{"compound": "Ba8Mn8O21", "space_group": "Pm", "method": "DFT-r2SCAN", "average volume per atom [Å³ per atom]": 14.0}
{"compound": "Li2Mn3I8", "space_group": "R-3m", "method": "r²SCAN+rVV10", "average volume per atom [Å³ per atom]": 31.5}
{"compound": "SrNi7C32O32", "space_group": "R3", "system": "spin-unpolarized", "method": "r²SCAN+rVV10", "crystal density [g/cm^3]": 1.98, "cohesion energy [eV per atom]": 5.82, "D(E_F) [per eV per atom]": 0.31}
{"compound": "Sr6Cd2O", "space_group": "P21/c", "method": "r²SCAN+rVV10", "enthalpy of formation [eV per atom]": -0.77}
{"compound": "YB4", "space_group": "P4/mbm", "system": "(201) surface", "method": "DFT-r2SCAN", "γ_surf [J/m2]": 2.15}
{"compound": "SrYCuTe3", "space_group": "Cmcm", "method": "r²SCAN+rVV10", "remark": "another defect is cheaper", "energy cost of the most favourable interchange of two atoms of different species [eV]": 1.22}
{"compound": "Mn4Fe2Ga3", "space_group": "C2/m", "method": "DFT-r2SCAN", "bulk elastic modulus [GPa]": 110}
{"compound": "CdZnSeS", "space_group": "R3m", "method": "G₀W₀@r²SCAN (with r²SCAN's spin-orbit coupling added)", "minimum vertical band gap from one-shot GW with spin-orbit coupling [eV]": 1.85, "theoretical E_g,dir − E_g (G0W0+SOC) [eV]": 0.00}
{"compound": "Sr2MgBi2", "space_group": "Cmc2_1", "method": "r²SCAN+rVV10", "remark": "another defect is cheaper", "energy cost of the most favourable interchange of two atoms of different species [eV]": 1.60}
{"compound": "Sr2ZnMoO6", "space_group": "I4/m", "method": "DFT-HSE06", "theoretical E_g^dir [eV]": 3.82, "theoretical band-gap energy (incl. SOC) [eV]": 3.61, "expt.": "band gap = 2.7 eV (powder, diffuse reflectance)"}
{"compound": "Tm5Rh4Ge10", "space_group": "P4/mbm", "method": "DFT-r2SCAN", "shear modulus of elasticity [GPa]": 55, "Young's modulus [GPa]": 144}
{"compound": "ScAg2Cd(110) slab", "space_group": "Fm-3m", "method": "the study of adsorption in HSE06 (starting from r²SCAN's structures)", "CO adsorption energy (HSE06) [eV]": -1.50}
{"compound": "SrPd3P2(20-1) slab", "space_group": "C2/m", "method": "RPBE", "γ_surf [J/m2]": 0.65}
{"compound": "Zr5Se8", "space_group": "Cm", "method": "r²SCAN+rVV10", "enthalpy of formation [eV per atom]": -1.51}
{"compound": "AlS", "space_group": "P63/mmc", "system": "orbitals: Al S", "method": "r²SCAN+D3", "theoretical monolayer E_g,dir − E_g [eV]": 0.68, "ionisation energy of a free-standing layer [eV]": 6.39, "vacuum level difference across the freestanding monolayer [eV]": 0.00, "theoretical bulk-to-monolayer band-gap widening [eV]": 0.69, "total magnetic moment per area of an isolated single layer [μB per nm²]": 0}
{"compound": "Bi2Te3", "space_group": "P2_1/m", "method": "DFT-HSE06", "theoretical E_g^dir [eV]": 1.27, "expt.": "Bi2Te3 (R-3m): smallest direct gap = 0.18 eV"}